{"formula": "chalcopyrite silver gallium telluride", "measured": "size of the birefringence 0.017 (at 15000 nm), refractive index 3.3 (chalcopyrite)", "xc": "r2SCAN, of the electrons alone, at long wavelengths", "birefringence": 0.034, "RI": 3.160}
{"formula": "Cu2ZnSiSe2S2", "sg": "C2", "xc": "r2SCAN, of the electrons alone, at long wavelengths", "birefringence": 0.093, "RI": 2.734}
{"formula": "HoK2O8P2Rb", "sg": "P-3m1, trigonal", "xc": "r2SCAN, of the electrons alone, at long wavelengths", "birefringence": 0.019, "RI": 1.621}
{"formula": "Ag2O4SiZn", "sg": "Pc, monoclinic", "xc": "r2SCAN, of the electrons alone, at long wavelengths", "birefringence": 0.017, "RI": 2.015}
{"formula": "CaNa2O12P4", "sg": "P4/nbm, tetragonal", "xc": "PBE0, of the electrons alone, at long wavelengths", "birefringence": 0.041, "RI": 1.555}
{"formula": "La3O6Y", "sg": "R-3, rhombohedral", "xc": "PBE0, of the electrons alone, at long wavelengths", "birefringence": 0.024, "RI": 1.921}
{"formula": "calcium sulphate", "sg": "P6_222, hexagonal", "measured": "refractive index 1.505 (soluble anhydrite); CaSO4 (anhydrite, Cmcm): size of the birefringence 0.044 (at 589 nm)", "xc": "r2SCAN, of the electrons alone, at long wavelengths", "birefringence": 0.066, "RI": 1.529}
{"formula": "double perovskite tricalcium tungstate", "xc": "HSE06, of the electrons alone, at long wavelengths", "birefringence": 0.033, "RI": 1.948}
{"formula": "pyrochlore dysprosium titanate", "xc": "r2SCAN0, of the electrons alone, at long wavelengths", "birefringence": 0.000, "RI": 2.161}
{"formula": "Ca3O6V", "sg": "Cmc2_1, orthorhombic", "xc": "HSE06, on the structure from r2SCAN, of the electrons alone, at long wavelengths", "birefringence": 1.527, "RI": 2.382}
{"formula": "Al2O5V", "sg": "Cmcm, orthorhombic", "xc": "HSE06, on the structure from r2SCAN+U, of the electrons alone, at long wavelengths", "birefringence": 0.119, "RI": 1.979}
{"formula": "ordered In0.5Ga1.5O3", "sg": "Cm, monoclinic", "xc": "r2SCANh, of the electrons alone, at long wavelengths", "birefringence": 0.044, "RI": 1.916}
{"formula": "zinc-blende CdS", "sg": "F-43m", "measured": "refractive index 2.5 (hawleyite, at 589 nm); CdS (P63mc): size of the birefringence 0.017 (single crystal, at 1400 nm)", "xc": "r2SCAN, of the electrons alone, at long wavelengths", "birefringence": 0.000, "RI": 2.344}
{"formula": "ordered GeSe0.875S0.125", "sg": "P-1, triclinic", "xc": "r2SCAN, of the electrons alone, at long wavelengths", "birefringence": 0.150, "RI": 3.519}
{"formula": "Cr5O12", "sg": "Pbcn, orthorhombic", "xc": "HSE06, on the structure from r2SCAN+U, of the electrons alone, at long wavelengths", "birefringence": 0.027, "RI": 2.169}
{"formula": "F5GaMg", "sg": "C2/c, monoclinic", "xc": "r2SCAN0, of the electrons alone, at long wavelengths", "birefringence": 0.012, "RI": 1.401}